Nb3Ru3Ga2 [R3m] | DFT (PBEsol) | average DOS within approximately ±0.2 eV of the Fermi level 0.739 states/eV per atom
Cu1 Mn1 O2 [No. 2] | HSE06 hybrid DFT | longest Mn bond length in the first coordination shell 1.926 Å
C6H4Br2O2S [No. 7], +2% biaxial strain parallel to (001) | PET-MAD-S 1.6+D3(BJ) (machine-learned potential) | average volume per atom 14.1 A^3/atom
Al6 Co5 Pt1 [No. 65], at a pressure of 2 GPa | SOGGA | net magnetic moment μ 0.11 μ_B/atom
Cd2 Hg1 S3 [No. 139] | DFT (PBEsol) | average volume per atom 20.0 A^3/atom
Cs2 I6 Li1 V1 [No. 164] | HSE06 hybrid DFT | max. atomic spin moment ms 1.989 Bohr magnetons
Hf1 S6 Sn2, ultrathin sheet, +1.2% in-plane biaxial strain | HSE06@PBE | ionization potential (IP) 7.31 eV
Ag3 Au1 Ti3 [No. 65] | DFT (PBEsol) | average DOS within approximately ±0.4 eV of the Fermi level 0.635 states/eV per atom | spin polarization around the Fermi energy 7.87 % | max. atomic spin moment ms 0.478 Bohr magnetons
Bi3 Ge1 Hg2 P1 Sn1 [No. 1] | PET-MAD-S 1.6 (machine-learned potential) | lowest zone-centre optic mode frequency (negative when imaginary) 17.23 cm⁻¹
I6 Nb1 Zr1 [No. 162] | r²SCAN+D3(BJ) (remark: doubtful: a missing or small moment may come from starting with too little spin, or none) | formation energy from the elements -1.09 eV atom⁻¹
Al3NO7 [R3m] | r2SCAN meta-GGA | bulk modulus 139 GPa
Co1 Hf1 Ni1 Si3 [No. 160], +1% biaxial strain parallel to (0001) | r2SCAN meta-GGA | unit cell dimension a 3.900 Å | length of lattice vector c 19.86 Å | density ρ 7.240 g/cc | average nearest-neighbour interatomic distance 2.351 Å | shortest center-to-vertex distance in the Co coordination polyhedron 2.331 Å | longest Co bond length in the first coordination shell 2.530 Å
Ag4 Bi1 Cs4 Sb3 Tl4 [No. 160] | DFT (PBEsol) | density ρ 6.970 g/cc | average nearest-neighbour interatomic distance 3.111 Å | unit cell dimension a 9.583 Å | length of lattice vector c 21.16 Å | average first-shell bond length around the Ag site 2.929 Å
MgGeP2 [I-42d] | PET-OMat-S (machine-learned potential) | average volume per atom 22.6 A^3/atom
Cu2 Se3 Si1 [No. 9] | r2SCAN meta-GGA | calculated band gap Eg 0.69 eV
ordered Sn0.5Ge0.5 [No. 12] | r2SCAN meta-GGA | unit cell dimension a 14.30 Å | unit cell dimension b 4.334 Å | length of lattice vector c 7.517 Å | density ρ 5.535 g/cc | average nearest-neighbour interatomic distance 2.562 Å | conventional unit cell angle β 99.69 degrees
Ga8Se5S3 [P3m1], at 0.5 GPa | rVV10 | average volume per atom 24.1 A^3/atom
Ca1 In2 Te4 [No. 97], -3% biaxial strain parallel to (001) | HSE06 hybrid DFT | average volume per atom 32.6 A^3/atom
TmMn2Ge2 [I4/mmm], +1.5% biaxial strain in the (110) plane | DFT (PBEsol) | unit cell dimension a 3.897 Å | length of lattice vector c 10.85 Å | density ρ 8.555 g/cc | average nearest-neighbour interatomic distance 2.529 Å | shortest center-to-vertex distance in the Mn coordination polyhedron 2.406 Å | longest Mn bond length in the first coordination shell 2.406 Å; vs measured: unstrained TmMn2Ge2 (I4/mmm): a = 3.954, c = 10.823 Å (polycrystal, 300 K, powder X-ray diffraction)
F3 In2 N3 Sc2 [No. 5] | DFT-LDA (remark: doubtful: it includes the strain energy of another functional's geometry) | formation energy from the elements -1.98 eV atom⁻¹
Sb1 Sc2 Te1 [No. 166] | r2SCAN meta-GGA | calculated band gap Eg 0.00 eV
Ce1 Cu2 Si2 [No. 139] | r2SCAN meta-GGA | lowest zone-centre optic mode frequency (negative when imaginary) 88.09 cm⁻¹
Hf1 O4 Sn1 [No. 119] | r2SCAN meta-GGA | unit cell dimension a 3.959 Å | length of lattice vector c 10.59 Å | density ρ 7.230 g/cc | average nearest-neighbour interatomic distance 2.048 Å
La3NbO7 [Pnma], -2.4% biaxial strain in the (100) plane | evGW0@r²SCAN | calculated direct gap Eg,dir 4.916 eV
La3 Ni2 Sn7 [No. 65] | r2SCAN meta-GGA | average DOS within approximately ±0.4 eV of the Fermi level 0.377 states/eV per atom
Ag4 Mn1 Sn1 [No. 160] | DFT (PBEsol) | average volume per atom 18.5 A^3/atom
Sc3AlN4 [P2/m] | DFT (PBEsol) | formation energy from the elements -1.83 eV atom⁻¹
ordered W0.25Mo0.75Se2 [No. 187], -3% biaxial strain parallel to (0001), zero out-of-plane strain | GFN1-xTB (tight binding) (remark: doubtful: it relaxed to a cell whose proportions differ from the given one's by over 8%) | hole conductivity effective mass (directional harmonic mean) 1.102 mₑ | elastic strain energy 19.54 meV atom⁻¹ | average of the two in-plane principal stresses (tension taken as positive) -5.595 GPa
Fr2 H4 Ni1 [No. 139], at a pressure of 3 GPa | r2SCAN meta-GGA | electron effective mass 0.44 mₑ
CaPdSn4 [Cmcm] | BLYP (remark: doubtful: it includes the strain energy of another functional's geometry) | formation energy from the elements -0.22 eV atom⁻¹
Hf1 S2 Se2 W1 [No. 164] | r²SCAN+rVV10 | formation energy from the elements -1.07 eV atom⁻¹
Ir2 Ta3 Zr3 [No. 25] | DFT (PBEsol) | lowest zone-centre optic mode frequency (negative when imaginary) 90.32 cm⁻¹